Calculated properties

monoclinic C10H8N6 in P21/c, monoclinic, +1.12% shear deformation between [100] and [010] by HSE06+D3 → theoretical band gap 4.04 eV
GeMg4O5 in I4/mmm, at 15 GPa by LDA → theoretical band gap 0.00 eV
tetragonal Cu2CdHfSe4 in I-42m, tetragonal, -1% strain applied along the [001] axis by HSE06 → theoretical band gap 1.99 eV
Na2AuCoO4 in Pm, at 6 GPa by r²SCAN → theoretical band gap 1.30 eV
orthorhombic In4N2PAs in Pmm2, orthorhombic by vdW-DF → theoretical band gap 0.00 eV
PbPd6Bi in Amm2 by GGA-PBEsol → theoretical band gap 0.00 eV
tetragonal Ba2TiSnO6 in P4/mmm, tetragonal by HSE06 → theoretical band gap 3.22 eV
monoclinic Cs2HgSe2 in C2/m, monoclinic, +2.4% biaxial strain in (001), no Poisson relaxation by HSE06 → theoretical band gap 2.52 eV [experiment: unstrained Cs2HgSe2 (Pbam): band gap = 2.9 eV (powder, diffuse reflectance)]
orthorhombic Sb5GaP5As in Pmm2, orthorhombic, in the unit cell of In5GaP5As by HSE06 → theoretical band gap 0.00 eV
cubic LaNi7O12 in Im-3, cubic, in the unit cell of LuNi7O12 by r²SCAN → theoretical band gap 0.00 eV
orthorhombic ZrMoWN3 in Imm2, orthorhombic by N12 → theoretical band gap 0.00 eV
tetragonal NbMo2SiN2 in P4mm, tetragonal by HSE06 → theoretical band gap 0.00 eV
H2TeAsF5 in P21 by LDA (remark: doubtful: the cells may differ in a second way, such as a distortion that only some of them made, so their differences needn't come from the stated change) → theoretical band gap 2.37 eV
rhombohedral Ga2AlB2N5 in R3m, rhombohedral by HSE06 → theoretical band gap 4.03 eV
monoclinic ZrSnSSe3 in Cm, monoclinic, ε_biax = +0.8% in the (100) plane by rev-vdW-DF2 → theoretical band gap 0.00 eV
orthorhombic In5N2Sb3 in Imm2, orthorhombic, in the unit cell of In5N2As3 by vdW-DF-cx → theoretical band gap 0.00 eV
Ga4NPAs2 in P-4m2 by GGA-PBEsol → theoretical band gap 0.00 eV
NiAu2Sn4 in R-3m by HSE12s → theoretical band gap 0.00 eV
monoclinic In5AlAs6 in Pm, monoclinic by BEEF-vdW → theoretical band gap 0.00 eV
C14H10N4O4 in P-1, at 1 GPa by HSE06+D3 → theoretical band gap 4.21 eV
MgMnTeO6 in P312, at 4 GPa by DD-r2SCANH (remark: not the ground state) → theoretical band gap 4.33 eV
L12 Mn3Ge, ε_biax = +0.8% in the (111) plane by GAM → theoretical band gap 0.00 eV [experiment: unstrained Mn3Ge (phase not stated): band gap = 0 eV (a metal, no gap)]
rhombohedral Fe5Co2Pt in R3m, rhombohedral, ε_biax = +1.5% in the (0001) plane by HSE06 → theoretical band gap 0.00 eV
trigonal In6Ag2Ga in P-3m1, trigonal by GGA-PBEsol → theoretical band gap 0.00 eV
trigonal Ir5Co7 in P3m1, trigonal by mBEEF (remark: not the ground state) → theoretical band gap 0.00 eV
Ba2Pt2Pd2P3 in I-4m2, on the lattice of Ca2Pt2Pd2P3 by TASK → theoretical band gap 0.00 eV
tetragonal CoRuAl in I4mm, tetragonal by LDA → theoretical band gap 0.00 eV
rhombohedral magnesium telluride in R3m, rhombohedral by PBE0-1/3 → theoretical band gap 4.50 eV [experiment: MgTe (zincblende, F-43m): band gap = 3.4 eV (direct, low temperature)]
RhRu7 in Fm-3m by HSE06 → theoretical band gap 0.00 eV
cubic MoMnAs in P-43m, cubic by r2SCAN+SOC → theoretical band gap 0.00 eV
Ta2Ru4CoNi in P4/mmm, -3% uniaxial strain along [001] by HSE06 → theoretical band gap 0.00 eV
orthorhombic AgAu2Sb in Pmmm, orthorhombic by r²SCAN → theoretical band gap 0.00 eV